First-principles data

crystal & symmetry & method & cell volume per atom [Å^3/atom] & experiment \\
\hline
Se$_4$Sn$_3$Sr & R-3m, No. 166 & r2SCAN+rVV10 & 28.1 & - \\
CsN$_{16}$Si$_8$Ta$_3$W & P-6m2, No. 187 & r2SCAN & 13.2 & - \\
Na4Li3Ba8AgTe8F8 & Pmm2 & r2SCAN+rVV10 & 25.7 & - \\
Ag$_{11}$O$_{36}$V$_{12}$ & Cm, No. 8 & r2SCAN & 12.6 & - \\
Co$_9$LaSi$_4$ & I4/mcm, No. 140 & r2SCAN & 12.4 & - \\
ordered Mg$_{0.25}$Cd$_{0.75}$Te$_{0.25}$S$_{0.75}$ & P3m1, No. 156 & r2SCAN+rVV10 & 26.6 & - \\
Bi$_2$Cu$_2$Ga & I4/mmm, No. 139 & r2SCAN & 21.3 & - \\
H$_5$Na$_3$O$_{16}$Se$_4$ & P-1, No. 2 & r2SCAN & 12.5 & volume = 12.28 Å³/atom (diffraction) \\
Be$_3$HgTe$_4$ & P6$_3$mc, No. 186 & r2SCAN+rVV10 & 25.1 & - \\
BeCa$_3$O$_{32}$V$_{12}$ & P1, No. 1 & HSE06 & 13.4 & - \\
AuBaSi & P6$_3$/mmc, No. 194 & r2SCAN & 27.2 & - \\
KO$_3$Sb & R-3, No. 148 & rev-vdW-DF2 & 15.6 & volume = 15.11 Å³/atom (diffraction) \\
CrCsSe & P4/nmm, No. 129 & r2SCAN+rVV10 & 28.2 & - \\
(VO)2P2O7 & Pbcn & r2SCAN+U & 11.4 & (VO)2P2O7 (Pca21): volume = 11.83 Å³/atom (diffraction) \\
C$_{16}$O$_{48}$OsZn$_{15}$ & R-3, No. 148 & r2SCAN & 9.3 & - \\
Ba2WO2N2 & Pnma & r2SCAN & 18.9 & - \\
Cl$_4$Cs$_2$Mg & I4/mmm, No. 139 & r2SCAN+rVV10 & 30.6 & Cl4Cs2Mg (Pnma): volume = 34.72 Å³/atom (diffraction) \\
O$_6$W$_2$Zr & P2$_1$/c, No. 14 & r2SCAN & 11.7 & - \\
LiO$_2$Ta & P6$_3$/mmc, No. 194 & r2SCAN & 9.5 & - \\
O$_{17}$V$_7$Zn & C2/m, No. 12 & r2SCAN+U & 14.5 & - \\
CdNa$_2$ & P6$_3$/mmc, No. 194 & r2SCAN+rVV10 & 28.5 & - \\
CoMn & Cmmm, No. 65 & r2SCAN & 12.2 & - \\
Hf$_3$NiS$_6$ & Pnma, No. 62 & r2SCAN & 19.9 & - \\
CaFeO$_{12}$Si$_4$Sr$_2$ & C2, No. 5 & r2SCAN & 12.4 & - \\